DFT results

Compound & Symmetry & Case & Functional & Remark & Result & lab value \\
\hline
Ca$_2$SnO$_4$ & I4/mmm, tetragonal & - & PBEsol & - & lowest zone-center optical phonon frequency (negative if imaginary) -98.35 cm-1 & - \\
ScIn$_2$AlO$_6$ & C2/m, monoclinic & - & MACE-MPA-0+D3(BJ) (machine-learned potential) & without LO-TO splitting & maximum zone-center phonon frequency (no LO-TO splitting) 679 cm-1 & - \\
Ga$_9$NAs$_8$ & P31m, trigonal & +2.4% equibiaxial strain in (10$\bar{1}$0) & r2SCAN+rVV10 & - & E$_{strained}$ − E$_{unstrained}$ 12.41 meV atom⁻¹; avg. in-plane stress (+ = tension) 3.898 GPa & - \\
1T-PdSe2 & P-3m1 & at 20 GPa & PBEsol & - & electronic density of states near the Fermi level (within about 0.2 eV) 0.390 states/eV per atom; average Fermi velocity 6.658 10⁵ m/s & - \\
Mg$_3$Pt$_6$CoNi$_2$ & C2/m, monoclinic & - & SOGGA & - & atomic volume 13.8 Å³/atom & - \\
Rb$_2$Cu$_2$HfS$_4$ & C222, orthorhombic & uniaxial [001] strain of +1.5% & HSEsol & - & calculated smallest valence-to-conduction band gap at the same k-point 3.539 eV; E$_{strained}$ − E$_{unstrained}$ 1.154 meV atom⁻¹; uniaxial tensile stress (negative in compression) 1.037 GPa & - \\
Lu$_2$Rh$_3$Ge & R$\bar{3}$m, rhombohedral & - & r2SCAN & - & phonon-limited in-plane resistivity ρ$_{ab}$ at 300 K 50.55 micro-ohm cm; phonon-limited resistivity along the c axis at 300 K 16.54 micro-ohm cm; electron-phonon coupling constant λ 0.542; electron mean free path at 300 K 5.204 nm & - \\
PbMgSnS$_3$ & P3m1, trigonal & - & r2SCAN & doubtful: it includes the strain energy of another functional's geometry & E$_f$ -0.86 eV per atom & - \\
NiPdAg$_2$O$_4$ & P2/m, monoclinic & +2% equibiaxial strain in (001) & PBEsol & without LO-TO splitting & maximum zone-center phonon frequency (no LO-TO splitting) 617 cm-1 & - \\
NbZr$_2$C & Cmcm, orthorhombic & +3% equibiaxial strain in (010) & r2SCAN & - & atomic volume 17.4 Å³/atom & - \\
orthorhombic Li₂RbF₃ & Immm & - & PBEsol & - & bulk elastic modulus 49 GPa & - \\
AuBiOSe & Cmme, orthorhombic & - & r2SCAN & - & atomic volume 19.6 Å³/atom & - \\
SnGeSi & P3m1, trigonal & +2% equibiaxial strain in (0001) & PBEsol & without LO-TO splitting & maximum zone-center phonon frequency (no LO-TO splitting) 438 cm-1 & - \\
CuPt₂B & P3̄m1 & on the lattice of Pt2AgB & HSE06 & - & calculated band gap 0.00 eV & - \\
zinc-blende CdTe & - & uniaxial [110] strain of +0.8% & MACE-MPA-0 (machine-learned potential) & - & atomic volume 36.9 Å³/atom & unstrained CdTe (F-43m): volume = 34.01 Å³/atom (diffraction) \\
Mg3TaRh4 & R-3m & - & SCAN & doubtful: it includes the strain energy of another functional's geometry & E$_f$ -0.73 eV per atom & - \\
rhombohedral AuBa₂N & R3m & - & PET-MAD-S 1.6 (machine-learned potential) & - & E$_f$ -0.70 eV per atom & - \\
thortveitite (Sc$_2$Si$_2$O$_7$) & C2/m, monoclinic & uniaxial [001] strain of +1% & PBEsol & without LO-TO splitting & maximum zone-center phonon frequency (no LO-TO splitting) 1126 cm-1 & - \\
Cs$_2$Ag$_2$HfSeS$_3$ & P1, triclinic & - & HSE06 & - & calculated band gap 2.90 eV & - \\
SnGe$_2$Si$_3$N$_8$ & R$\bar{3}$m, rhombohedral & - & PBEsol & - & CBM effective mass 0.27 mₑ & - \\
Ti$_3$MoN$_2$ & Imma, orthorhombic & using the HfTi$_3$N$_2$ cell parameters & HSE12+SOC & - & electronic density of states near the Fermi level (within about 0.4 eV) 0.414 states/eV per atom & - \\
HfGeAs & P4/nmm, tetragonal & - & MACE-MPA-0 (machine-learned potential) & - & lowest zone-center optical phonon frequency (negative if imaginary) 73.12 cm-1 & - \\
LaAuSi & P63mc & - & rSCAN & doubtful & E$_f$ -0.93 eV per atom & - \\
Ge$_4$S$_7$Te & Pm, monoclinic & - & vdW-DF3-opt1 & - & electronic density of states near the Fermi level (within about 0.4 eV) 0.227 states/eV per atom & - \\
SrPbCdO$_2$Br$_2$ & Cm, monoclinic & - & optB88-vdW & - & calculated band gap 2.85 eV & - \\
stannite Cu$_2$HgGeS$_4$ & I$\bar{4}$2m, tetragonal & under biaxial strain of +1% in the (110) plane, other dimensions fixed & GAM & - & calculated band gap 0.24 eV & unstrained Cu2HgGeS4 (high-temperature orthorhombic, Pmn21): band gap = 1.6 eV \\
K$_5$NaO$_2$Po & P4/mmm, tetragonal & - & PBEsol & without LO-TO splitting & maximum zone-center phonon frequency (no LO-TO splitting) 410 cm-1 & - \\
CdTiSeO6 & P312 & - & PET-OMAD-S+D3(BJ) (machine-learned potential) & - & arithmetic mean of the Voigt and Reuss shear moduli 51.93 GPa; Young's modulus E in the Hill approximation 138.0 GPa; elastic stiffness constant C$_{11}$ 282.0 GPa; elastic stiffness constant C$_{12}$ 148.5 GPa; elastic stiffness constant C$_{13}$ 75.33 GPa; elastic stiffness constant C$_{33}$ 147.1 GPa & - \\
W & P6/mmm, hexagonal & - & LDA & - & electronic density of states near the Fermi level (within about 0.2 eV) 1.241 states/eV per atom; average Fermi velocity 3.994 10⁵ m/s & - \\
Y$_2$O$_2$Te & I4/mmm, tetragonal & under 5 GPa & r2SCAN & without LO-TO splitting & maximum zone-center phonon frequency (no LO-TO splitting) 544 cm-1 & - \\
Nd$_2$AuZnSi$_2$ & P$\bar{6}$m2, hexagonal & - & AM05+U+SOC & - & total magnetic moment per atom 1.12 Bohr magnetons per atom & - \\
Sc$_2$SiGeSe$_6$ & R3, rhombohedral & -4.5% equibiaxial strain in (0001) & LDA & - & lowest zone-center optical phonon frequency (negative if imaginary) 87.05 cm-1 & - \\